{"formula": "ScAlRh2", "sg": "Fm-3m, cubic", "xc": "GGA-PBEsol", "min. optical phonon freq. at Γ (imag. as negative) [cm-1]": 191.9}
{"formula": "Cd6Se2TeS3", "sg": "P1, triclinic", "xc": "r²SCAN", "bulk modulus K [GPa]": 53}
{"formula": "Cs2TaOBrF4", "sg": "I4mm, tetragonal", "xc": "WC", "hole effective mass (harmonic mean over directions) [m_e]": 1.661, "second-order elastic constant C11 [GPa]": 37.02, "second-order elastic constant C12 [GPa]": 10.18, "second-order elastic constant C13 [GPa]": 6.27, "second-order elastic constant C33 [GPa]": 9.17}
{"formula": "YCuNiB2C", "sg": "I-4m2, tetragonal", "xc": "DFT-LDA", "V/N [Å3/atom]": 11}
{"formula": "rutile germanium(IV) oxide", "xc": "GGA-PBEsol", "remark": "without LO-TO splitting", "highest optical phonon frequency at Γ [cm-1]": 817, "experiment": "highest zone-centre phonon 873 cm⁻¹ (rutile-type, 300 K, micro-Raman spectroscopy)"}
{"formula": "LaIrGe", "sg": "P4/nmm, tetragonal", "xc": "r²SCAN", "V/N [Å3/atom]": 22}
{"formula": "CdTi2C", "sg": "R3m", "xc": "HSE", "electronic density of states near the Fermi level (within about 0.2 eV) [states/eV per atom]": 0.389, "avg. Fermi velocity vF [10⁵ m/s]": 4.490}
{"formula": "PtO2F2", "sg": "P-1", "xc": "rVV10", "bulk modulus K [GPa]": 36}
{"formula": "Au5Ag", "sg": "P2/m, monoclinic", "xc": "HSE03", "electronic density of states near the Fermi level (within about 0.4 eV) [states/eV per atom]": 0.250}
{"formula": "MgAlB4", "sg": "Immm", "xc": "PBEsol+D3", "V/N [Å3/atom]": 9}
{"formula": "SnPbGe2", "sg": "Pmc21", "case": "+1.6% biaxial strain in the (001) plane, other dimensions held", "xc": "HSE", "electronic density of states near the Fermi level (within about 0.2 eV) [states/eV per atom]": 0.040, "strain energy [meV per atom]": 5.655, "half-trace of the in-plane stress tensor (compression negative) [GPa]": 1.839}
{"formula": "Nb3Co", "sg": "Fm-3m, cubic", "xc": "HSE", "electronic density of states near the Fermi level (within about 0.2 eV) [states/eV per atom]": 0.537, "avg. Fermi velocity vF [10⁵ m/s]": 3.409, "arithmetic mean of the Voigt and Reuss shear moduli [GPa]": 83.12, "E_VRH [GPa]": 218.3, "second-order elastic constant C11 [GPa]": 359.2, "second-order elastic constant C12 [GPa]": 112.3}
{"formula": "NiAu2In4", "sg": "R-3m", "xc": "GGA-PBEsol", "formation energy per atom [eV atom⁻¹]": -0.2}
{"formula": "HgSnSTe", "sg": "C2/m, monoclinic", "case": "using the PbSnSTe cell parameters", "xc": "r²SCAN", "min. optical phonon freq. at Γ (imag. as negative) [cm-1]": -42.42}
{"formula": "Zr3SnO8", "sg": "Cm, monoclinic", "xc": "HSE", "calculated VBM–CBM gap [eV]": 5.5}
{"formula": "In6GaP4As3", "sg": "R3m", "xc": "r²SCAN", "min. optical phonon freq. at Γ (imag. as negative) [cm-1]": 28.91}